Simulation summary

We ran HSE06, with the vacuum from r²SCAN+rVV10 on half-Heusler BiRhZr(110) and found that its ionisation potential at the HSE06 level is 4.22 eV and its HSE06 electron affinity is 2.86 eV.
We ran HSE06, with the vacuum from r²SCAN+rVV10 on the (0001) surface of K3Ag3Bi2 (R-3m) and found that its ionisation potential at the HSE06 level is 3.27 eV and its HSE06 electron affinity is 1.79 eV.
When the (11-20) surface of In2TeO6 (P321) is calculated with HSE06, with the vacuum from r²SCAN+rVV10, the ionisation potential at the HSE06 level is 7.91 eV and the HSE06 electron affinity of the most stable surface is 4.56 eV.
We ran HSE06, with the vacuum from r²SCAN+rVV10 on the (001) surface of InBr2F (C2/m) and found that its ionisation potential at the HSE06 level is 8.07 eV and its HSE06 electron affinity is 4.16 eV.
We ran HSE06, with the vacuum from r²SCAN+rVV10 on Mo3Nb6O38Se6(001) (C2) and found that its ionisation potential at the HSE06 level is 9.91 eV and its HSE06 electron affinity of the most stable surface is 5.83 eV.
We ran HSE06, with the vacuum from r²SCAN+rVV10 on BrNZr(001) (Pmmn) and found that its ionisation potential at the HSE06 level is 7.14 eV and its HSE06 electron affinity of the most stable surface is 4.26 eV.
When delafossite AlCuO2(01-12) (R-3m) is calculated with HSE06, with the vacuum from r²SCAN, the ionisation potential at the HSE06 level is 5.77 eV and the HSE06 electron affinity is 2.29 eV.
We ran HSE06, with the vacuum from r²SCAN+rVV10 on AlSb(110) (F-43m) and found that its ionisation potential at the HSE06 level is 5.21 eV and its HSE06 electron affinity of the most stable surface is 3.45 eV. In experiments on it, the ionisation energy is 5.22 eV ((110) face) and the electron affinity is 3.65 eV (single crystal, (110) face, photoelectric threshold minus gap).
We ran HSE06, with the vacuum from r²SCAN on the (100) surface of HgInGaS4 (I-4) and found that its ionisation potential at the HSE06 level is 7.42 eV and its HSE06 electron affinity is 5.05 eV.
When the (001) surface of Li2PdCl6 (P-1) is calculated with HSE06, with the vacuum from r²SCAN+rVV10, the ionisation potential at the HSE06 level is 8.72 eV and the HSE06 electron affinity is 6.24 eV.
We ran HSE06, with the vacuum from r²SCAN on HgO7SSe(101) (P2_1) and found that its ionisation potential at the HSE06 level is 10.17 eV and its HSE06 electron affinity is 6.42 eV.
We ran HSE06, with the vacuum from r²SCAN on cubic double perovskite AlO6Sr2Ta(100) (against: InP) and found that its ionisation potential at the HSE06 level is 5.91 eV and its HSE06 electron affinity is 0.67 eV.
When the (0001) surface of ScOI (R-3m) is calculated with HSE06, with the vacuum from r²SCAN+rVV10, the ionisation potential at the HSE06 level is 5.54 eV and the HSE06 electron affinity of the most stable surface is 3.36 eV.
We ran HSE06, with the vacuum from r²SCAN+rVV10 on O9S2U(110) (P-1) and found that its ionisation potential at the HSE06 level is 9.99 eV and its HSE06 electron affinity of the most stable surface is 5.25 eV.
When ILiO3(0001) (R-3) is calculated with HSE06, with the vacuum from r²SCAN+rVV10, the ionisation potential at the HSE06 level is 5.43 eV and the HSE06 electron affinity of the most stable surface is 0.77 eV.
We ran HSE06, with the vacuum from r²SCAN+rVV10 on the (101) surface of BiCdSe2Br (Pnma) and found that its ionisation potential at the HSE06 level is 6.37 eV and its HSE06 electron affinity of the most stable surface is 4.08 eV.
When the (111) surface of RbNa2Bi (Fm-3m) is calculated with HSE06, with the vacuum from r²SCAN+rVV10, the ionisation potential at the HSE06 level is 1.96 eV and the HSE06 electron affinity is 1.46 eV.
We ran HSE06, with the vacuum from r²SCAN+rVV10 on F8PbSi(100) (C2/m) and found that its ionisation potential at the HSE06 level is 11.85 eV and its HSE06 electron affinity of the most stable surface is 6.92 eV.
We ran HSE06, with the vacuum from r²SCAN+rVV10 on BrCu2I(001) (P4/nmm) and found that its ionisation potential at the HSE06 level is 5.42 eV and its HSE06 electron affinity of the most stable surface is 2.90 eV.
When the (110) surface of PbCu2SiS4 (Pmn21) (against: CdTe) is calculated with HSE06, with the vacuum from r²SCAN+rVV10, the ionisation potential at the HSE06 level is 4.95 eV and the HSE06 electron affinity is 2.80 eV.
When Cl7Pb2Tl(001) (P2_1/m) is calculated with HSE06, with the vacuum from r²SCAN+rVV10, the ionisation potential at the HSE06 level is 8.65 eV and the HSE06 electron affinity is 5.62 eV.
When Ba2LiO6Tc(111) (Fm-3m) (against: water) is calculated with HSE06, with the vacuum from r²SCAN+rVV10, the ionisation potential at the HSE06 level is 5.44 eV and the HSE06 electron affinity is 3.15 eV.
When BiIO6(11-26) (R3) is calculated with HSE06, with the vacuum from r²SCAN+rVV10, the ionisation potential at the HSE06 level is 9.47 eV and the HSE06 electron affinity of the most stable surface is 6.90 eV.
When c-BN(110) is calculated with HSE06, with the vacuum from r²SCAN+rVV10, the ionisation potential at the HSE06 level is 7.83 eV and the HSE06 electron affinity of the most stable surface is 2.00 eV. In experiments on BN (cubic, F-43m), the electron affinity is -0.3 eV.
When BiCl3(0001) (R-3) is calculated with HSE06, with the vacuum from r²SCAN+rVV10, the ionisation potential at the HSE06 level is 8.23 eV and the HSE06 electron affinity of the most stable surface is 4.21 eV.
We ran HSE06, with the vacuum from r²SCAN on ClNTh(001) (P4/nmm) and found that its ionisation potential at the HSE06 level is 6.49 eV and its HSE06 electron affinity is 2.80 eV.
We ran HSE06, with the vacuum from r²SCAN+rVV10 on Al2Te4Zn(001) (I-42m) and found that its ionisation potential at the HSE06 level is 5.39 eV and its HSE06 electron affinity of the most stable surface is 3.32 eV.
We ran HSE06, with the vacuum from r²SCAN+rVV10 on BiIO4(010) (Pca2_1) and found that its ionisation potential at the HSE06 level is 6.58 eV and its HSE06 electron affinity of the most stable surface is 2.90 eV.
We ran HSE06, with the vacuum from r²SCAN+rVV10 on rosiaite-type O6PbSb2(0001) and found that its ionisation potential at the HSE06 level is 6.09 eV and its HSE06 electron affinity of the most stable surface is 2.69 eV.
We ran HSE06, with the vacuum from r²SCAN+rVV10 on Br6CaTi(0001) (P312) and found that its ionisation potential at the HSE06 level is 7.68 eV and its HSE06 electron affinity is 5.08 eV.
We ran HSE06, with the vacuum from r²SCAN+rVV10 on Bi2O6TiZn(110) (I4mm) and found that its ionisation potential at the HSE06 level is 6.05 eV and its HSE06 electron affinity is 3.31 eV.
We ran HSE06, with the vacuum from r²SCAN+rVV10 on weberite-type Cd2O7Sb2(001) and found that its ionisation potential at the HSE06 level is 7.01 eV and its HSE06 electron affinity of the most stable surface is 4.41 eV.